Simulation summary

LaSe (lanthanum monoselenide) (Fm-3m, cubic), cell parameters taken from LaS; SevenNet-l3i5 (machine-learned potential) (remark: without LO-TO splitting); top optical phonon 214 cm⁻¹
Ru2Ir2Cu3Al7 (P4mm); PET-OMAD-S (machine-learned potential) (remark: without LO-TO splitting); top optical phonon 410 cm⁻¹
CuPO₂H₂ (C2/m, monoclinic); MACE-MPA-0+D3(BJ) (machine-learned potential) (remark: without LO-TO splitting); top optical phonon 2301 cm⁻¹
NbBGe₂ (P3m1, trigonal), cell parameters taken from VBGe₂; PET-OMat-S (machine-learned potential) (remark: without LO-TO splitting); top optical phonon 363 cm⁻¹
ZrSiO₄ (zirconium(IV) silicate) (I-4m2, tetragonal); GGA-PBEsol (remark: without LO-TO splitting); top optical phonon 781 cm⁻¹ [experiment: ZrSiO4 (zircon, tetragonal, I41/amd): highest zone-centre phonon = 1008 cm⁻¹ (Raman spectroscopy)]
tetragonal hafnium dioxide, under uniaxial strain of -1% in the [001] direction; GGA-PBE (remark: without LO-TO splitting); top optical phonon 657 cm⁻¹ [experiment: unstrained HfO2 (monoclinic, P21/c): highest zone-centre phonon = 774 cm⁻¹ (highest Raman-active mode, Raman spectroscopy)]
Li₂Ni₃Ga (R-3m, rhombohedral); GGA-PBEsol (remark: without LO-TO splitting); top optical phonon 367 cm⁻¹
ScGaO₃ (R32, rhombohedral); GGA-PBE (remark: without LO-TO splitting); top optical phonon 627 cm⁻¹
BN (boron nitride) (F-43m, cubic); GGA-PBEsol (remark: without LO-TO splitting); top optical phonon 1047 cm⁻¹ [experiment: highest zone-centre phonon = 1054 cm⁻¹]
GaS (gallium monosulfide), isolated sheet, ε_biax = +1.5% in plane; CHGNet 0.3.0 (machine-learned potential) (remark: without LO-TO splitting); top optical phonon 228 cm⁻¹
ZrTi4N5 (R-3m); GFN1-xTB (tight binding) (remark: without LO-TO splitting); top optical phonon 491 cm⁻¹
hexagonal WC (P-6m2), on the lattice of WN; GGA-PBEsol (remark: without LO-TO splitting); top optical phonon 631 cm⁻¹
TiO₂ (titanium(IV) oxide) (P6₂22, hexagonal), (10-10) biaxial strain, ε∥ = +2%, ε⊥ = 0; GGA-PBE (remark: without LO-TO splitting); top optical phonon 918 cm⁻¹ [experiment: unstrained TiO2 (rutile, P42/mnm): highest zone-centre phonon = 826 cm⁻¹ (Raman-active B2g mode)]
B2 caesium chloride, (001) in-plane biaxial strain of +1.5%; GGA-PBEsol (remark: without LO-TO splitting); top optical phonon 86 cm⁻¹ [experiment: CsCl (Pm-3m): highest zone-centre phonon = 101 cm⁻¹ (film, far-infrared transmission)]
ordered Cd₀.₅Hg₀.₅Te (P3m1, trigonal), (0001) in-plane biaxial strain of -2%; GGA-PBEsol (remark: without LO-TO splitting); top optical phonon 149 cm⁻¹
ZnIn₂S₄ (indium zinc sulfide) (P6₃mc, hexagonal), under uniaxial strain of -3% in the [1-100] direction; PET-OMat-S+D3(BJ) (machine-learned potential) (remark: without LO-TO splitting); top optical phonon 370 cm⁻¹
hexagonal lanthanum(III) oxide, (0001) in-plane biaxial strain of +0.5%; GGA-PBE (remark: without LO-TO splitting); top optical phonon 426 cm⁻¹ [experiment: unstrained La2O3 (P-3m1): highest zone-centre phonon = 408 cm⁻¹ (single crystal, Raman spectroscopy)]
antifluorite Mg2Sn (Fm-3m), on the lattice of Mg2Pb; GGA-PBEsol (remark: without LO-TO splitting); top optical phonon 204 cm⁻¹ [experiment: unstrained Mg2Sn (antifluorite, Fm-3m): highest zone-centre phonon = 221 cm⁻¹ (ceramic, 300 K, Raman spectroscopy)]
ZrSiTe (zirconium silicon telluride) (P4/nmm, tetragonal); r2SCAN+rVV10 (remark: doubtful: it relaxed to a cell whose proportions differ from the given one's by over 8%; without LO-TO splitting); top optical phonon 342 cm⁻¹
FePd₃Ni₃Al (P-4m2, tetragonal); PET-OMat-S (machine-learned potential) (remark: without LO-TO splitting); top optical phonon 298 cm⁻¹
ScTaC₂ (R-3m, rhombohedral), (0001) biaxial strain, ε∥ = +1.6%, ε⊥ = 0; PET-OMAD-S (machine-learned potential) (remark: without LO-TO splitting); top optical phonon 703 cm⁻¹
scheelite-type LuVO4 (I41/a); GGA-PBEsol (remark: without LO-TO splitting); top optical phonon 825 cm⁻¹ [experiment: highest zone-centre phonon = 830 cm⁻¹ (Raman)]
NbAs (niobium monoarsenide) (I4₁md, tetragonal), (001) biaxial strain, ε∥ = +2.4%, ε⊥ = 0; CHGNet 0.3.0 (machine-learned potential) (remark: without LO-TO splitting); top optical phonon 143 cm⁻¹ [experiment: unstrained NbAs (non-centrosymmetric body-centred tetragonal (NbAs type), I41md): highest zone-centre phonon = 268.2 cm⁻¹ (single crystal, 300 K, polarized micro-Raman)]
ordered MgGe₀.₅Si₀.₅O₃ (R3, rhombohedral); GGA-PBE (remark: without LO-TO splitting); top optical phonon 712 cm⁻¹